Computed values

PbThF8 (P2_12_12) / r²SCAN+rVV10 / volumetric mass density: 7.84 g cm⁻³ / energy of cohesion: 4.92 eV atom⁻¹
Al22Ga9In5N36 containing carbon as an impurity / HSE06 multiphonon capture (equal parabolas, linear coupling) plus radiative capture / common logarithm of the hole capture coefficient C_h: -10.8 cm³/s
LaBS3 (Pna21) / HSE06 / calculated band gap: 3.47 eV [measured: band gap 2.9 eV (powder, diffuse reflectance)]
YAuTl (F-43m), (331) surface plane / r2SCAN (remark: perhaps lowered by a distortion) / surface energy σ: 0.92 J m-2
Ge: germanium with 2 C added and 3 Ge removed, structure b8252f / our DFT code (PBEsol) / ΔE vs. initial structure: -0.18 eV
ZnTe, doped with 10^16.5 cm⁻³ P, grown at 1000 °C with anion share 0 / our DFT code (r²SCAN) / log10 of the p-type carrier density in 1/cm³: 17.77 / base-10 logarithm of the compensating charge per cubic centimeter: 13.66 / log₁₀ of the solubility C_sol in cm⁻³: 20.34 / dopant chemical potential relative to saturation: -1.61 eV
Na3ErCl6 (P-3c1) / r2SCAN / volumetric mass density: 2.93 g cm⁻³ / signed distance to the hull of all other phases (positive above): 0 meV/atom
TaSe2Br2 (P-1) / HSE06 / calculated band gap: 1.71 eV
NaSb(BO3)2 (R-3), face: (0 0 1) / r²SCAN, with faces that PET-OMat relaxed and DFT didn't / energy of formation for a particle size of 5 nm, from surface slabs optimised solely by an ML potential: -2.148 eV atom⁻¹
WS2 doped to 10^20.17 cm⁻³ with niobium, grown at 950 °C in 10^−3.5 bar of hydrogen with the anion chemical potential a fraction 0.6 of the way from the anion-poor to the anion-rich limit, and subsequently annealed at 600 °C / HSE06 defect energies in mass action (remark: hydrogen from H2 or its compound with the anion, whichever gives it the lower chemical potential; an upper limit) / base-10 logarithm of the compensating charge per cubic centimeter: 12
Ra2RuH6 (Fm-3m), (111) surface plane / r²SCAN+rVV10 / surface energy σ: 0.51 J m-2
TlScF4 (C2/c) / r²SCAN+rVV10 / hole self-trapping energy: 0.92 eV / position of the hole polaron level relative to the valence band edge: 2.43 eV / hole polaron hopping barrier: 0.18 eV
takedaite (Ca3(BO3)2) / DD-r²SCANH / calculated band gap: 8.60 eV
CsIr2Pt2Ga4 (P4/mmm), (001) surface plane, alternative slab cut / r²SCAN+rVV10 / surface energy σ: 0.68 J m-2
Zn4B6O13 (I-43m) / r2SCAN / atomic volume: 9.0 A^3/atom [measured: volume 9.07 Å³/atom (5 K, diffraction)]
Eu2O2Br (I4/mmm) / r2SCAN / atomic volume: 21.1 A^3/atom
GeIrS (Pca2_1), (010) surface plane / r²SCAN+rVV10 / E_vac − E_F: 5.34 eV
Ti2Mo5S13 (R3) / LDA / atomic volume: 16.5 A^3/atom
Hf2TiSe2S4 (R-3m) / r2SCAN / net magnetization: 0.00 μB per atom
Zr3Cu4Si4 (Immm), (121) surface / learned potential, on a structure that it relaxed and DFT didn't / H adsorption energy from a machine-learned potential (structure relaxed with the same potential): -0.48 eV
SrBiSbO6 (P312), (0001) surface plane / band alignment in G0W0 (on r²SCAN's bands) / G0W0 ionization potential: 6.60 eV / EA (G0W0, most stable surface): 2.67 eV
Ba2NiSi (Cmcm), (310) surface plane / r2SCAN / surface energy σ: 0.43 J m-2
BaMgGe (P4/nmm), (001) surface / r2SCAN / surface energy σ: 0.29 J m-2
Ge, doped with 10^19.9 cm⁻³ Ga, grown at 600 °C / VASP (PBEsol) / log10 of the p-type carrier density in 1/cm³: 19.90 / acceptor level measured from the valence-band edge: 0.00790 eV
PtGeAs (Pbca) / r²SCAN+rVV10 / calculated direct band gap: 0.14 eV / calculated fundamental gap including spin–orbit effects: 0.14 eV
BiSbBr4Cl2 (C2) / optB86b-vdW / net magnetization: 0.00 μB per atom
CsRu2P2 (I4/mmm) / r2SCAN / volumetric mass density: 5.74 g cm⁻³ / signed distance to the hull of all other phases (positive above): -94 meV/atom / energy of cohesion: 4.75 eV atom⁻¹ / DOS at the Fermi level: 0.45 per eV per atom
4H-SiC:Al ([Al] = 10^17.75 cm⁻³, growth temperature 1550 °C, anion share 1) / HSE06 defect energies in mass action / log10 of the p-type carrier density in 1/cm³: 16.88 / dopant chemical potential relative to saturation: -1.12 eV
RaPtP (P2_13), (100) surface plane / r2SCAN / surface energy σ: 0.66 J m-2
Rb3BrCl2 (P4/mmm) / r²SCAN+rVV10 / volumetric mass density: 3.65 g cm⁻³ / signed distance to the hull of all other phases (positive above): 5 meV/atom / energy of cohesion: 3.28 eV atom⁻¹
MgO: MgO with 1 C and 2 H added, and 1 Mg removed, in charge state +2, structure 3d355b / our DFT code (PBEsol) / ΔE vs. initial structure: -6.48 eV
Ta3N5 (Cmcm) / r²SCAN+rVV10 / volumetric mass density: 10.00 g cm⁻³ / signed distance to the hull of all other phases (positive above): -71 meV/atom / energy of cohesion: 7.44 eV atom⁻¹ [measured: density 9.85 g/cm³]